Calculated properties

* AlPd2Y [P63/mmc], at 3 GPa: HSE06 hybrid DFT computed Eg 0.0 eV
* xenon [P63/mmc], at 1.5 GPa: r2SCAN meta-GGA computed Eg 7.0 eV; vs lab value: Xe (solid) at ambient pressure: band gap = 9.3 eV (at normal density)
* NbGe2 [I4/mmm]: HISS computed Eg 0.0 eV; vs lab value: NbGe2 (phase not stated): band gap = 0 eV (metallic, no gap)
* Cs4CuAu2Ag [Pmm2]: HISS computed Eg 0.0 eV
* ZrCuGa5 [P4/mmm]: HSE03 computed Eg 0.0 eV
* CdMgLi2As2 [P-4m2], at the lattice parameters of Li2MgCdP2: HSE06 hybrid DFT computed Eg 1.8 eV
* α-germanium selenide [Pnma], -1.5% biaxial (001) strain at constant perpendicular cell length: DD-r²SCANH computed Eg 1.3 eV; vs lab value: unstrained GeSe (orthorhombic, Pnma): band gap = 1.14 eV (single crystal)
* InAlNi [F-43m]: HSE06 hybrid DFT computed Eg 0.0 eV
* BaLi2SbP [I4mm]: SOGGA computed Eg 0.0 eV
* KCs2Cl3 [P-3m1]: MS0 computed Eg 5.7 eV
* magnesium boron nitride [P4/mmm], -1% equibiaxial strain in (001): HSE06 hybrid DFT computed Eg 1.4 eV
* Ni6BSn2 [Fm-3m]: BLYP computed Eg 0.0 eV
* InSrAs [P3m1]: WC computed Eg 0.4 eV
* Mg2Si [Fm-3m], -3.6% uniaxial strain along [001], other dimensions held: r²SCANh computed Eg 0.5 eV; vs lab value: unstrained Mg2Si (cubic, Fm-3m): band gap = 0.77 eV
* delta-Al3Pd2: SG4 computed Eg 0.0 eV
* Mg2YSbO6 [R3], at the lattice parameters of YCd2SbO6: HSE06 hybrid DFT computed Eg 4.5 eV